orthorhombic La2KF7 in Cmmm / ωB97X / calculated smallest direct gap: 12.55 eV
orthorhombic La2S2Te in Immm / optB88-vdW / calculated smallest direct gap: 2.118 eV
wolframite indium tantalate in P2/c / HSE06 / calculated smallest direct gap: 5.532 eV
AgTlS in P-6m2 / mBJ / calculated smallest direct gap: 0.846 eV
rhombohedral HgMgO2 in R-3m / MGGAC / calculated smallest direct gap: 2.933 eV
monoclinic C2HgN2S2 in P2_1/c / HSE06+D3 / calculated smallest direct gap: 3.773 eV
triclinic H2InCl5 in P1 / GW (G0W0 from r2SCAN) / calculated smallest direct gap: 6.577 eV
tetragonal Mg4PbSeTe4 in I4/mmm / HISS+SOC / calculated smallest direct gap: 1.184 eV
triclinic AgTeO in P1, -3% biaxial strain parallel to (001) / r2SCAN-L / calculated smallest direct gap: 1.413 eV
tetragonal CuKCl2 in I-42d / HSE06 / calculated smallest direct gap: 2.999 eV
Cu3AgCl4 in I-42m / evGW@r2SCAN / calculated smallest direct gap: 2.212 eV
rhombohedral AlIn4Sb5 in R3m / TM / calculated smallest direct gap: 0.330 eV
rhombohedral Sr4SSe3 in R-3m / HSE06 / calculated smallest direct gap: 3.717 eV
hexagonal ZrS2 (zirconium disulfide) in P6_3mc, +3.6% axial strain along [0001] at fixed cross-section / DD-r2SCANH / calculated smallest direct gap: 2.682 eV
Fr3CsPt2H4 in Amm2, +3% biaxial strain in the (100) plane, other dimensions held / HSE06 / calculated smallest direct gap: 2.030 eV
hexagonal tungsten disilicide / revTPSS (remark: doubtful: the gap is so narrow that the bands may be crossed or inverted) / calculated smallest direct gap: 0.701 eV
B4N2PAs in R3m, -1.5% uniaxial strain along [0001], other dimensions held / GFN1-xTB (tight binding) / calculated smallest direct gap: 0.453 eV
tetragonal AlNa2F5 in P4/mmm / HSE06 / calculated smallest direct gap: 8.128 eV
trigonal AlGa4InP6 in P3m1 / TASK / calculated smallest direct gap: 1.867 eV
Na2Li2SnO4 in C2/m, +3% uniaxial strain along [100] / r²SCAN / calculated smallest direct gap: 2.728 eV
tetragonal Cu2LuLaO2Se2 in P4mm, uniaxial strain ∥ [100]: -1.6% / r²SCAN / calculated smallest direct gap: 1.481 eV
MgZnTe2 in I-42d, +1% biaxial strain in the (110) plane / HSE06 / calculated smallest direct gap: 2.575 eV / energy relative to the unstrained cell: 1.433 meV/atom / mean in-plane stress, positive in tension: 0.731 GPa
monoclinic AlB5P5As in Pm, uniaxial strain ∥ [010]: -1% / HSE06 (remark: doubtful) / calculated smallest direct gap: 0.500 eV
wurtzite aluminum arsenide in P6_3mc, uniaxial strain ∥ [0001]: -2.4% / r²SCAN / calculated smallest direct gap: 2.006 eV; vs measured: unstrained AlAs (zinc blende, F-43m): smallest direct gap 2.9 eV (photoresponse of surface barrier contact)